Simulation summary

Crystal & Space group & Case & measured & Method & Calculated electronic band gap [eV] \\
\hline
Al$_{3}$NP$_{2}$ & P6$_{3}$mc & under 5 GPa pressure & - & DFT-r2SCAN & 0.64 \\
Pt6Te3Se & R3 & - & - & DFT-HSE06 & 0.00 \\
Ru$_{2}$NiAl$_{3}$ & Cmmm & at the lattice parameters of Ru$_{2}$PtAl$_{3}$ & - & DFT-HSE06 & 0.00 \\
zinc blende Si$_{0.5}$Ge$_{0.5}$ & F$\bar{4}$3m & uniaxial strain ε = +2.25% along [110] & Si0.5Ge0.5 (alloy, amorphous): optical gap 1.45 eV (film, hydrogenated a-Si,Ge:H, about 50 at.% Ge, glow discharge, Tauc plot) & DD-r2SCANH & 0.88 \\
Cu$_{2}$CdSiSeTe$_{3}$ & Cm & - & - & DFT-PBEsol & 0.29 \\
IrSiSe & P2$_{1}$/c & - & - & B1WC & 1.81 \\
β-Sn & I41/amd & +1.5% uniaxial strain along [100] & unstrained Sn (I41/amd): band gap 0 eV (a metal, no gap) & MS-B86bl & 0.00 \\
HgTe & F-43m & -3% biaxial strain in the (001) plane & unstrained HgTe (F-43m): band gap 0.0 eV (300 K) & DFT-HSE06 & 0.00 \\
CsKLuInCl6 & R3 & on the lattice of CsKScInCl6 & - & r2SCAN+D3(BJ) & 3.66 \\
Co$_{2}$P$_{2}$SeS & P2$_{1}$ & - & - & DD-r2SCANH & 1.54 \\
B$_{2}$NP & P$\bar{4}$m2 & uniaxial strain ε = -1% along [001] & - & TASK & 0.71 \\
Na$_{2}$Li$_{2}$SrP$_{2}$ & R$\bar{3}$m & - & - & M05-2X & 3.73 \\
CaAl$_{2}$Se$_{4}$ & I422 & - & - & DFT-r2SCAN & 3.32 \\
ZrRuAuZn & Pmmm & at the lattice parameters of ZrRuRhZn & - & DFT-HSE06 & 0.00 \\
Rb$_{2}$Al$_{2}$SiGe & Amm2 & - & - & DFT-PBEsol & 0.22 \\
ZrIn$_{3}$ & I4/mmm & under biaxial strain of -1.2% in the (001) plane & - & DFT-HSE06 & 0.00 \\
Zn$_{4}$S$_{2}$SeTe & I$\bar{4}$2m & - & - & AM05 & 1.25 \\
Sc2ZrMg & Pmm2 & - & - & DFT-r2SCAN & 0.00 \\
TaMoCo$_{6}$ & P4/mmm & - & - & HSE12s+SOC & 0.00 \\
KCuO & I4/mmm & - & - & DFT (LDA) & 1.09 \\
θ-Al2O3 & C2/m & - & band gap 7.4 eV (θ) & r2SCAN+D4 & 5.55 \\
C15 NdIr$_{2}$ & - & - & - & PBEsol+SOC & 0.00 \\
Cd$_{2}$MnI$_{5}$Cl & Cm & uniaxial strain ε = -3% along [100] & - & DSH & 3.76 \\
ordered Sn$_{0.25}$Si$_{0.75}$ & Pmma & - & - & rMS-RPBEl & 0.00 \\